Simulation summary

compound  space group  system  expt.  functional  remark  result
zinc-blende BP  -  -  band gap 2.0 eV (298 K)  GW (G₀W₀@PBE)  -  computed band gap 1.98 eV
Ga2MnTi  Cmmm  -  -  DFT (PBEsol)  -  volume 14.0 Å³ per atom
Ba2PbTiO6  P4mm  -  -  SevenNet-0 (machine-learned potential)  -  shear modulus (Hill average) 61.56 GPa; Young's modulus (Hill average) 152.9 GPa; elastic constant C11 212.3 GPa; elastic constant C12 66.55 GPa; elastic constant C13 56.96 GPa; elastic constant C33 129.2 GPa
NiFeO2  C2/m  ε_[010] = -1%, uniaxial  -  DFT-LDA  -  magnetic moment 0.00 μB per atom
NiAsSe3  C2/m  -  -  DFT-LDA  -  density of states within about 0.2 eV of the Fermi level 0.607 states/eV per atom
Si2CGe  Pm  at 4.5 GPa  -  GFN1-xTB (tight binding)  -  volume 16.1 Å³ per atom
ordered InSe0.5S0.5  R3m  -  -  PBE+D3(BJ)  -  hole mass (harmonic mean over directions) 0.162 m_e
B20 CoSi  P213  4 GPa  -  GFN1-xTB (tight binding)  -  volume 11.3 Å³ per atom
HfScH4  R-3m  -  -  DFT (PBE)  -  computed band gap 0.00 eV
Cu2Ni  Fm-3m  -  -  RPBE  -  volume 14.3 Å³ per atom
ordered InSe0.75S0.25  P3m1  -  -  PET-OMAD-S+D3(BJ) (machine-learned potential)  -  lowest optical phonon at the zone centre (negative if imaginary) 22.08 cm⁻¹
CuMo  P4/mmm  -  -  DFT (PBE)  -  bulk modulus 197 GPa
ZnIn2S4  -  sheet, -1.5% uniaxial strain along a shortest lattice vector  -  TPSS  doubtful  work function 6.46 eV
Sn2TlAgAs4  I-4  3 GPa  -  DFT (PBE)  -  computed band gap 0.00 eV
Al3P2As  Imm2  ε_[001] = -1%, uniaxial  -  DFT (PBEsol)  -  volume 21.2 Å³ per atom
Cd2Cu5GdLi4  P4/mbm  -  -  PBE+U  -  lattice constant a 8.673 Å; lattice constant c 5.119 Å
ordered Sb2Se0.5Te2.5  Cm  -  -  PBEsol+D3  -  formation energy -0.11 eV per atom
cubic perovskite KNiF3  Pm-3m  -  -  DFT (PBE)  -  volume 13.3 Å³ per atom
Li2SiWO6  P4/m  -  -  DFT (PBEsol)  -  density 5.651 g/cm³; mean distance to the nearest neighbour 1.908 Å; lattice constant a 5.019 Å; lattice constant c 3.753 Å; mean distance from the Si site to its 6 nearest neighbours 1.805 Å
Ga6S7  P21/m  -  -  HSE06@PBE  doubtful: the step to a band edge, which was taken from another method's bands, may not hold here  computed smallest direct gap 0.603 eV
MoAl5  R-3c  -  volume 15.47 Å³/atom (diffraction)  DFT (PBEsol)  -  volume 15.2 Å³ per atom
θ-Al2O3  -  (001)-plane biaxial strain: -3%  -  DFT-LDA  -  energy relative to the unstrained cell 16.28 meV/atom; mean in-plane stress, positive in tension -8.023 GPa
CoAgSi2  Pmn21  at 6 GPa  -  r2SCAN meta-GGA  -  density of states within about 0.2 eV of the Fermi level 0.363 states/eV per atom
PbGeSi4N8  R3m  -  -  HSE06@PBE  -  computed band gap 1.99 eV